First-principles data

Formula	Space group	Case	Method	Remark	Result	measured
monoclinic C<sub>10</sub>H<sub>8</sub>N<sub>2</sub>S<sub>2</sub>	P2<sub>1</sub>/c	-	HISS	-	electron effective mass m* 1.63 mₑ	-
V2GaC MAX phase	-	-	DFT (PBEsol)	-	cell volume per atom 12 Å3/atom	-
trigonal Al<sub>2</sub>LuO<sub>6</sub>Y	P-3m1	+1% uniaxial strain along [1-100]	r2SCAN meta-GGA	-	electron effective mass m* 0.40 mₑ	-
monoclinic HfN<sub>3</sub>Ti<sub>2</sub>	C2/m	+1% biaxial strain in the (010) plane	PET-OMat-S (machine-learned potential)	-	cell volume per atom 11 Å3/atom	-
monoclinic SSeTl<sub>4</sub>	C2/m	-	HSE06 hybrid DFT	-	computed energy band gap 0.0 eV	-
trigonal As<sub>2</sub>Mg<sub>2</sub>Sc	P-3m1	-3% biaxial strain in the (10-10) plane, other dimensions held	SG4	-	density of states N(E) averaged over approximately E<sub>F</sub> ± 0.2 eV 0.419 states/eV per atom	-
hexagonal HfNi<sub>6</sub>Zn	P-6m2	-	HSE06 hybrid DFT	-	density of states N(E) averaged over approximately E<sub>F</sub> ± 0.2 eV 0.239 states/eV per atom; spin polarisation of the electronic states near the Fermi level -8.73 %; maximum local spin moment 0.373 μ_B	-
tetragonal CaS<sub>5</sub>Sr<sub>4</sub>	I4/mmm	-	PET-OMat-S (machine-learned potential)	without LO-TO splitting	highest-frequency Γ mode without LO–TO splitting 282 cm-1	-
trigonal MoSe<sub>2</sub>Te<sub>2</sub>Zr	P-3m1	-	HSE06 hybrid DFT	-	computed energy band gap 0.0 eV	-
tetragonal GeSn<sub>4</sub>Te<sub>5</sub>	I4/mmm	-	r2SCAN meta-GGA	-	unit-cell parameter a 4.456 Å; lattice constant c 31.46 Å; ρ<sub>calc</sub> 6.304 g/cm3; mean nearest-neighbour (NN) spacing 3.095 Å	-
tetragonal CoFe<sub>3</sub>Ni<sub>4</sub>	P4/mmm	-	SCAN+rVV10	-	magnetic moment per atom 1.6 Bohr magnetons per atom	-
tetragonal Ge<sub>3</sub>Ir<sub>4</sub>Ti	I4/mmm	-	optB88-vdW	doubtful: it includes the strain energy of another functional's geometry	formation energy -0.2 eV/atom	-
orthorhombic O<sub>5</sub>TaV	Pmc2<sub>1</sub>	+4.5% biaxial strain in the (001) plane, other dimensions held	DFT (PBEsol)	-	mean nearest-neighbour (NN) spacing 1.780 Å; distance from tantalum to the closest atom in its first coordination shell 1.827 Å; longest Ta–neighbour distance in the first coordination sphere 2.054 Å	-
monoclinic BiInO<sub>2</sub>Sr<sub>2</sub>Te<sub>3</sub>	Cm	-	r²SCAN+rVV10	-	harmonic mean of the directional hole effective masses 0.419 mₑ	-
monoclinic F<sub>6</sub>NO<sub>2</sub>P	C2/m	+2% biaxial strain in the (001) plane, other dimensions held	r²SCAN+D3(BJ)	-	mean nearest-neighbour (NN) spacing 1.473 Å; distance from fluorine to the closest atom in its first coordination shell 1.611 Å; longest F–neighbour distance in the first coordination sphere 1.625 Å	-
orthorhombic MoO<sub>8</sub>V<sub>2</sub>	Cmm2	+1.5% uniaxial strain along [100], other dimensions held	DFT (PBEsol)	-	harmonic mean of the directional hole effective masses 1.980 mₑ; strain-induced change in total energy 2.361 meV atom⁻¹; uniaxial stress (tension positive) 4.218 GPa	-
alpha-SnS	Pnma	-	LAK	-	electron effective mass m* 0.30 mₑ	electron mass = 0.45 m_e (orthorhombic, density-of-states)
trigonal Mo<sub>2</sub>Se<sub>8</sub>Zr	P-3m1	-	r²SCAN+D3(BJ)	-	formation energy -0.4 eV/atom	-
tetragonal Al<sub>6</sub>LaMn	P4/mmm	spins ferromagnetic	DFT (PBEsol)	-	formation energy -0.2 eV/atom	-
K2Li2SeTe	P4mm	-	r2SCAN meta-GGA	doubtful: two programs disagree under PBEsol	harmonic mean of the directional hole effective masses 0.789 mₑ	-
rhombohedral BiKO<sub>6</sub>Zr<sub>2</sub>	R3	-	LDA+U	-	electron effective mass m* 0.58 mₑ	-
monoclinic Ag<sub>3</sub>C<sub>6</sub>CsK<sub>2</sub>	C2/m	-	DFT (PBEsol)	-	formation energy 0.4 eV/atom	-
rhombohedral HfLa<sub>2</sub>O<sub>6</sub>Pb	R3	-	r²SCANh	-	computed E<sub>g</sub> (direct) 4.170 eV; median ħω of optical transitions 8.380 eV	-
CsSn2Br5	I4/mcm	+3% uniaxial strain along [110]	DFT (PBEsol)	-	strain-induced change in total energy 2.702 meV atom⁻¹; uniaxial stress (tension positive) 0.873 GPa	-
ZnGeO3	Pnma	-	HSE06 hybrid DFT	-	computed E<sub>g</sub> (direct) 3.907 eV; median ħω of optical transitions 11.79 eV	-
rhombohedral In<sub>2</sub>Se<sub>4</sub>Zn	R3m	+1% biaxial strain in the (0001) plane	rev-vdW-DF2	-	cell volume per atom 27 Å3/atom	unstrained In2Se4Zn (I-4): volume = 26.60 Å³/atom (diffraction)
trigonal Ni<sub>12</sub>Si<sub>7</sub>V<sub>2</sub>	P-3	-	r2SCAN meta-GGA	-	ρ<sub>calc</sub> 6.799 g/cm3; mean nearest-neighbour (NN) spacing 2.290 Å; unit-cell parameter a 9.231 Å; lattice constant c 3.319 Å; mean bond length between the V site and its 20 nearest neighbours 2.974 Å	-
Cu2CdSnSe4	Ama2	-	PET-OMAD-S (machine-learned potential)	-	formation energy -0.3 eV/atom	-
Fe5Si	P-62m	-0.5% biaxial strain in the (0001) plane	BLYP	-	computed energy band gap 0.0 eV	-
monoclinic ClH<sub>3</sub>LiN	P2<sub>1</sub>	-	DFT-LDA	doubtful: it includes the strain energy of another functional's geometry	formation energy -1.0 eV/atom	ClH3LiN (phase not stated): formation enthalpy = -121.1 kcal/mol, or -0.8752 eV/atom (single crystal)
orthorhombic Ge<sub>2</sub>N<sub>2</sub>O	Cmc2<sub>1</sub>	-1% uniaxial strain along [010]	DFT (PBEsol)	-	longest Ge–neighbour distance in the first coordination sphere 1.834 Å; average transverse strain 0.128 %	-
cubic AgAlNiTa	F-43m	-	HSE12	without LO-TO splitting	highest-frequency Γ mode without LO–TO splitting 309 cm-1	-